PbVO5SeF (#61), single point on the r2SCAN geometry by r2SCANh → calculated E_gap 3.78 eV [expt.: PbVO5SeF (orthorhombic): band gap 2.69 eV]
CrC6O6 (#62) by r2SCANh → calculated E_gap 4.63 eV
OsCa3LiO6 (#167) by r²SCAN → calculated E_gap 1.52 eV
NdB6 (#221) by r2SCANh (remark: 4f levels left out) → calculated E_gap 0.00 eV
crocoite (CrPbO4) by r2SCANh → calculated E_gap 2.79 eV [expt.: band gap 2.3 eV]
alamosite (PbSiO3) by r2SCAN0 → calculated E_gap 5.16 eV
K3B6O10Cl (#160) by revTPSS → calculated E_gap 5.77 eV
K2MgC2O6 (#166) by HSE06 → calculated E_gap 6.24 eV
rutile TiO2 (P42/mnm), on the r2SCAN structure by B3LYP → calculated E_gap 3.66 eV [expt.: band gap 3.0 eV (rutile, bulk)]
BiRbGeS4 (#14), geometry optimized at the r²SCAN+rVV10 level by G0W0@PBE → calculated E_gap 2.78 eV [expt.: BiRbGeS4 (monoclinic): band gap 2.23 eV]
OsO4 (#15) by r2SCANh → calculated E_gap 4.62 eV
antifluorite Li2Te by r²SCAN → calculated E_gap 2.94 eV
Sn2SrSe4 (#43) by rVV10 → calculated E_gap 0.95 eV
cotunnite-type BaBr2, geometry optimized at the r²SCAN+rVV10 level by CAM-B3LYP → calculated E_gap 8.30 eV
alpha-MoO3, geometry optimized at the r²SCAN+rVV10 level by CAM-B3LYP → calculated E_gap 6.36 eV [expt.: band gap 2.9 eV]
BaLiB9O15 (#167), single point on the r2SCAN geometry by G0W0@r2SCAN, plus r2SCAN's shift by spin-orbit coupling → calculated E_gap 9.02 eV
TlCl (#221), geometry optimized at the r²SCAN+rVV10 level by DD-r2SCANH with spin-orbit coupling → calculated E_gap 2.82 eV [expt.: band gap 3.22 eV (indirect)]
orthorhombic Sb2Se3, geometry optimized at the r²SCAN+rVV10 level by HSE06 → calculated E_gap 1.41 eV [expt.: band gap 1.2 eV (300 K)]
chalcopyrite GaLiTe2 by vdW-DF3-opt2 → calculated E_gap 1.59 eV [expt.: band gap 2.41 eV (chalcopyrite, single crystal, 298 K)]
BaNaP3O9 (#19), single point on the r2SCAN geometry by evGW0 → calculated E_gap 9.66 eV
trigonal Te, geometry optimized at the r²SCAN+rVV10 level by G0W0@r2SCAN → calculated E_gap 0.51 eV [expt.: band gap 0.33 eV (0 K)]
UO2 (#225) by vdW-DF-cx → calculated E_gap 0.00 eV [expt.: band gap 2.1 eV (fluorite (cubic), single crystal, spectroscopic ellipsometry)]
InCsCl3 (#87), geometry optimized at the r²SCAN+rVV10 level by r2SCANh → calculated E_gap 2.62 eV [expt.: optical gap 3.0 eV (charge-ordered distorted double perovskite, 300 K, optical absorbance)]
monoclinic WO3 (#14) by r2SCAN0 → calculated E_gap 4.03 eV [expt.: band gap 2.6 eV (bulk)]